First-principles data

- Cr3Si-type Ti3Pt, under biaxial strain of -1% in the (111) plane: HSEsol+SOC atomic volume 15.2 Å³/atom; vs expt.: unstrained Ti3Pt (Pm-3n): volume 15.91 Å³/atom (diffraction)
- Heusler YCu2In: HSE atomic volume 18.3 Å³/atom; vs expt.: volume 17.98 Å³/atom (diffraction)